First-principles data

According to r2SCAN+U, VWO4 (Cmmm) has a shear modulus of 92 GPa and a Young's modulus of 245 GPa. According to r2SCAN, K6O (I4/mmm, no. 139) has a net magnetic moment of 0.0 μB per atom. According to PBEsol, WC-type OsB has a shear modulus of 227 GPa and a Young's modulus of 568 GPa. According to r2SCAN, Ta3Al3C (Fd-3m, no. 227) has a net magnetic moment of 0.0 μB per atom. At the AMSET without the carriers' screening of phonons (r2SCAN's bands fitted to HSE06's, with spin-orbit coupling) level, SnGeTe2 (R3m) (temperature: 600, bands: hse06, carriers: holes, doping: 19) shows a share of polar phonons in the pure crystal's scattering of holes at 600 K of 69 %, a rate at which polar phonons scatter holes in the pure crystal at 600 K of 52.1 per ps, a conductivity with 10¹⁹ holes per cm³ at 600 K by AMSET of 138 S/cm and a Seebeck coefficient with 10¹⁹ holes per cm³ at 600 K by AMSET of 318 μV/K. At the HSE06 level, Lu3Al(TeO6)(BO3)2 (R3, no. 146) shows a theoretical least direct gap of 6.06 eV, a theoretical band gap with spin-orbit coupling of 5.70 eV, a density of 6.82 g/cm³ and an energy above competing phases of 10 meV/atom. According to r2SCAN+rVV10, Ba4PtTe (R-3m, no. 166) has a net magnetic moment of 0.0 μB per atom. At the Meep, on r2SCAN with the gap of HSE06 level, SiTeS (P21/c, no. 14) shows a wire-grid extinction ratio at 193 nm of 32.5 dB and a wire-grid transmittance at 193 nm of 26 %. At the HSE06 level, Be4GeTe5 (P3m1, no. 156) shows a theoretical least direct gap of 1.52 eV. According to r2SCAN, Pb2Pt3O8 (R-3m, no. 166) has a bulk modulus of 88 GPa. According to r2SCAN, Rb2TeO3 (P-3, no. 147) has a bulk modulus of 24 GPa. At the r2SCAN+rVV10 level, the (0001) surface of Ba3Rh (P-31m) shows a surface energy of 0.2 J/m². At the PBEsol level, a (10-11)-oriented surface of TiWC2 (R-3m, no. 166) shows a surface energy of 3.2 J/m². At the r2SCAN+U+rVV10 level, Cr3VO6 (R32, no. 155) shows a largest atomic moment of 2.40 μB, a magnetisation of 0.00 T and a lead of parallel spins over the best other order of -38 meV per magnetic atom. According to r2SCAN, InSnF6 (R-3) has a bulk modulus of 8 GPa. At the Ziman's formula (on r2SCAN's electron-phonon coupling, with PBEsol's spin-orbit correction) level, BaTaO3 (Pm-3m, no. 221) (spin-orbit: if heavy) shows a rise of the phonon-limited resistivity with temperature at 300 K in r2SCAN, with any correction for spin-orbit coupling of 0.487 % per K. At the r2SCAN level, SrCu2P2 (I4/mmm) shows a formation energy of -0.6 eV per atom. At the r2SCAN level, Ir5Al3 (P4/mmm, no. 123) shows a volume of 14 Å³ per atom. At the r2SCAN level, a (001)-oriented surface of Zr2OsPtSb2 (P-4m2, no. 115) (remark: may be polar) shows a surface energy of 1.7 J/m². In the lab, Mn2AlB2 (Cmmm) shows a shear modulus of 102 GPa (with 9 to 12 vol% of impurity phases, at 300 K, by resonant ultrasound spectroscopy, on a polycrystal) and a Young's modulus of 243 GPa (with 9 to 12 vol% of impurity phases, at 300 K, by resonant ultrasound spectroscopy, on a polycrystal). According to PBEsol, Mn2AlB2 MAB phase (Cmmm) has a shear modulus of 168 GPa and a Young's modulus of 409 GPa. According to r2SCAN, TiNi7BeGa3 (P2/m, no. 10) has a formation energy of -0.3 eV per atom. According to r2SCAN, ScHfN2 (P-3m1, no. 164) (NSP calculation) has a volume of 11 Å³ per atom. At the r2SCAN level, ZrSnO4 (Pca21, no. 29) shows a shear modulus of 79 GPa and a Young's modulus of 207 GPa. At the r2SCAN level, Ti4ZnB6 (Cmmm, no. 65) shows a volume of 10 Å³ per atom. According to r2SCAN, Ca3Co2O7 (Cmc21, no. 36) has a volume of 11 Å³ per atom. According to r2SCANh, RbMn4O8 (Cm, no. 8) has a theoretical band gap of 1.7 eV. According to r2SCAN+rVV10, Bi6CdTe4 (R-3m) has a volume of 34 Å³ per atom. Experimentally, PbSnS2 (Pnma) has an optical gap of 1.05 eV. According to HSE06, PbSnS2 (R3m, no. 160) has a theoretical band gap of 0.5 eV. At the r2SCAN level, TlAg2Ga3Al4S12 (P21, no. 4) shows a shear modulus of 20 GPa and a Young's modulus of 51 GPa. Measurements on BaMoO3 (Pm-3m) find a linear thermal expansion coefficient of 9.46 10⁻⁶/K (mean coefficient, undoped, dilatometry and HT-XRD). At the r2SCAN+U level, BaMoO3 (P4/mmm, no. 123) shows a mean linear thermal expansion at 300 K in the full quasi-harmonic approximation by r2SCAN+U of 7.8 10⁻⁶/K and a share of the positive part of the expansion at 300 K that modes with a negative Grüneisen parameter cancel, by r2SCAN+U of 0.00 %. According to r2SCAN+rVV10, the (13-1) surface of AgSn2Sb3 (Cc) has a surface energy of 0.6 J/m². According to r2SCAN+rVV10, LiMg3Pd2AgSn3 (P3m1) has a width of the clear window above the lowest plasmon of 0.00 eV, a width of the hyperbolic range of photon energy of 0.00 eV, a chroma C* of 46, a lightness L* of 68, a redness a* of 45 and a yellowness b* of 6.